{"formula": "InGaSeTe", "sg": "No. 187", "case": "-0.5% biaxial strain parallel to (0001)", "xc": "PET-OMat-S+D3(BJ) (machine-learned potential)", "energy relative to the unstrained cell [meV/atom]": 0.390, "mean in-plane stress, positive in tension [GPa]": -0.412}
{"formula": "NbRuCo2", "sg": "Pmm2", "xc": "PBE", "volume [Å³ per atom]": 13.0}
{"formula": "Ti2SiGeO8", "sg": "Imm2", "case": "-1% biaxial strain in the (001) plane", "xc": "PBEsol", "energy relative to the unstrained cell [meV/atom]": 2.297, "mean in-plane stress, positive in tension [GPa]": -3.946}
{"formula": "defect antifluorite Li6CoO4", "xc": "PBEsol+U", "hole mass (harmonic mean over directions) [m_e]": 2.870, "largest spin moment on one atom [μB]": 2.591}
{"formula": "orthorhombic zinc silicon nitride", "sg": "No. 33", "case": "P = 20 GPa", "xc": "LDA", "hole mass (harmonic mean over directions) [m_e]": 1.085}
{"formula": "iron cobalt boride FeCoB2", "sg": "No. 31", "xc": "WC", "calculated band gap [eV]": 0.00}
{"formula": "Al5PAs3Sb", "sg": "R3m", "xc": "r2SCAN", "volume [Å³ per atom]": 23.6}
{"formula": "intermetallic HfAl2", "sg": "No. 227", "xc": "PBEsol", "density of states within about 0.2 eV of the Fermi level [states/eV per atom]": 0.309, "shear modulus (Hill average) [GPa]": 98.18, "Young's modulus (Hill average) [GPa]": 233.5, "elastic constant C11 [GPa]": 268.0, "elastic constant C12 [GPa]": 53.69, "elastic constant C44 [GPa]": 92.62}
{"formula": "aluminum indium gallium oxide AlIn2GaO6", "sg": "No. 146", "xc": "SevenNet-0 (machine-learned potential)", "shear modulus (Hill average) [GPa]": 68.42, "Young's modulus (Hill average) [GPa]": 181.7, "elastic constant C11 [GPa]": 299.8, "elastic constant C12 [GPa]": 157.0, "elastic constant C13 [GPa]": 112.4, "elastic constant C33 [GPa]": 241.6}
{"formula": "IrPt2NiAl4", "sg": "Pmm2", "xc": "WC", "density of states within about 0.2 eV of the Fermi level [states/eV per atom]": 0.336}
{"formula": "alpha-Si3N4", "sg": "P31c", "case": "+1.2% uniaxial strain along [0001]", "xc": "LDA", "hole mass (harmonic mean over directions) [m_e]": 1.425}
{"formula": "zinc blende gallium antimonide", "sg": "No. 216", "case": "under uniaxial strain of +1.5% in the [110] direction", "xc": "LDA", "energy relative to the unstrained cell [meV/atom]": 1.650, "uniaxial stress, positive in tension [GPa]": 1.236}
{"formula": "SnSi3O8", "sg": "No. 5", "xc": "rigid-ion Morse (force field)", "volume [Å³ per atom]": 14.8}
{"formula": "ZrSSe", "case": "sheet, under an in-plane biaxial strain of +0.5%", "xc": "PBEsol", "mean distance to the nearest neighbour [Å]": 2.591, "height between the outermost atoms [Å]": 3.008, "shortest distance from Se to its first shell of neighbours [Å]": 2.685, "longest distance from Se to its first shell of neighbours [Å]": 2.685}
{"formula": "gallium aluminum oxide Ga3AlO6", "sg": "No. 8", "experimental value": "Al0.5Ga1.5O3 (alloy, monoclinic beta, C2/m): band gap = 5.15 eV (film, XPS energy loss onset)", "xc": "SCAN", "calculated smallest direct gap [eV]": 3.032}
{"formula": "B4As3Sb", "sg": "No. 8", "case": "-2% biaxial strain parallel to (001)", "xc": "PBEsol", "remark": "doubtful", "mean electronic relative permittivity": 10.28, "long-wavelength refractive index (mean over directions)": 3.207}